Simulation summary

When titanium incorporated on the indium sublattice ($\mathrm{Ti_{In}}$) in Ag$_{2}$InBSe$_{4}$ in #82 (sublattice concentration 1/4) is calculated with r2SCAN+D3(BJ)-ATM, the theoretical largest spacing between adjacent energy levels near the Fermi level is 0.560 eV and the theoretical gap between the highest occupied and lowest unoccupied levels is 0.560 eV.
We ran HISS on Ba$_{2}$La$_{2}$CoTe$_{2}$O$_{12}$ in #148 and found that its theoretical largest spacing between adjacent energy levels near the Fermi level is 5.015 eV, its theoretical gap between the highest occupied and lowest unoccupied levels is 5.015 eV and its max. atomic spin moment m$_{s}$ is 2.724 Bohr magnetons. Experiment gives it an ordered moment of 0.63 μB (for Co, 1.6 K, powder neutron diffraction).
We ran LDA on a neutral zinc monovacancy ($\mathrm{V_{Zn}}$) (next to 3 Se and 1 Te) in ordered Cd$_{0.6}$Zn$_{0.4}$Se$_{0.8}$Te$_{0.2}$ in #160 (40-atom simulation cell) (remark: doubtful) and found that its theoretical largest spacing between adjacent energy levels near the Fermi level is 0.228 eV.
We ran r²SCAN on Sb substituting for P in Al4N3P in Pm (1 in 4) and found that its theoretical largest spacing between adjacent energy levels near the Fermi level is 0.868 eV and its theoretical gap between the highest occupied and lowest unoccupied levels is 0.253 eV.
When InAl2As3 in P1 is calculated with HSE, the theoretical largest spacing between adjacent energy levels near the Fermi level is 1.782 eV and the theoretical gap between the highest occupied and lowest unoccupied levels is 1.782 eV.
We ran r2SCAN+D3(BJ) on Li$_{2}$VGeO$_{5}$ in #129 and found that its theoretical largest spacing between adjacent energy levels near the Fermi level is 1.768 eV and its theoretical gap between the highest occupied and lowest unoccupied levels is 1.206 eV.
When ordered ZrI$_{2.5}$Cl$_{0.5}$ in #38 is calculated with CAM-B3LYP (remark: doubtful), the theoretical largest spacing between adjacent energy levels near the Fermi level is 3.744 eV.
We ran rev-vdW-DF2 on W$_{2}$SnS$_{4}$Se$_{2}$ in #1 and found that its theoretical largest spacing between adjacent energy levels near the Fermi level is 0.395 eV and its theoretical gap between the highest occupied and lowest unoccupied levels is 0.395 eV.
We ran rMGGAC on Ga$_{3}$Se$_{2}$S in #156 and found that its theoretical largest spacing between adjacent energy levels near the Fermi level is 1.874 eV and its theoretical gap between the highest occupied and lowest unoccupied levels is 1.874 eV.
When Cd$_{2}$OS in #8 is calculated with r2SCAN+D3(BJ)-ATM, the theoretical largest spacing between adjacent energy levels near the Fermi level is 0.603 eV and the theoretical gap between the highest occupied and lowest unoccupied levels is 0.603 eV.
We ran GGA-PBEsol on a neutral O monovacancy (V_O) (site 4 of 6) in KZnB3O6 in P-1 (44-atom cell) and found that its theoretical largest spacing between adjacent energy levels near the Fermi level is 3.776 eV and its theoretical gap between the highest occupied and lowest unoccupied levels is 3.776 eV.
We ran N12-SX on Sn substituting for Ni in La2CoNiO6 in R-3 (1 in 4) and found that its theoretical largest spacing between adjacent energy levels near the Fermi level is 2.450 eV, its theoretical gap between the highest occupied and lowest unoccupied levels is 0.000 eV, its net spin magnetisation per cell is 4 Bohr magnetons and its max. atomic spin moment m$_{s}$ is 1.332 Bohr magnetons.